Simulation summary

With HSEsol, we obtain for hexagonal Cl3FeRb (P63/mmc) (ε_biax = -1% in the (0001) plane) a total magnetic moment per atom of 0.8 Bohr magnetons per atom.

With PBE, we obtain for trigonal Cd2Mg2S3Se (P3m1) an electron band mass of 0.18 m₀.

Calculations on cubic AlInO3 (Pm-3m) with PBE yield a polycrystalline P-wave velocity of 6.849 km/s, an isotropic aggregate V_S of 3.645 km/s and an elastic Debye temperature θ_D of 557.8 K.

With PBEsol, we obtain for bcc iron a total magnetic moment per atom of 2.1 Bohr magnetons per atom. When it is measured, the saturation moment per atom is 2.22 μB (ground state).

With r2SCAN, we obtain for tetragonal ordered Sn0.125Si0.375Ge0.5 (P-4m2) a lowest zone-center optical phonon frequency (negative if imaginary) of 62.42 cm⁻¹.

With PET-MAD-S 1.6 (machine-learned potential), we obtain for trigonal MoN2Nb (P-3m1) a lowest zone-center optical phonon frequency (negative if imaginary) of 106.4 cm⁻¹.

Calculations on LuNi2 Laves phase (Fd-3m) (+1.6% uniaxial strain along [001]) with PBE yield a volume per atom of 15 Å^3/atom. Experimentally, unstrained LuNi2 (Fd-3m) has a volume of 14.81 Å³/atom (diffraction).

With PBE+D3(BJ), we obtain for MoTaSnSe6 (P3m1) (at 4 GPa) a volume per atom of 20 Å^3/atom.

With PET-OMat-S (machine-learned potential), we obtain for hexagonal ordered Nb0.5Ta0.5C (P-6m2) a G_VRH of 57.10 GPa, a Hill Young's modulus E_H of 158.1 GPa and a Poisson's ratio (Voigt–Reuss–Hill average) of 0.385.

Calculations on PtNiSi2 (Pmc21) (-2% uniaxial strain along [010]) with PBE yield a volume per atom of 14 Å^3/atom.

Calculations on PtIrAgCu (P3m1) with MACE-MPA-0 (machine-learned potential) yield a lowest zone-center optical phonon frequency (negative if imaginary) of 51.54 cm⁻¹.

With LDA, we obtain for rhombohedral AlGaIn2Sb4 (R3m) a compression modulus of 50 GPa.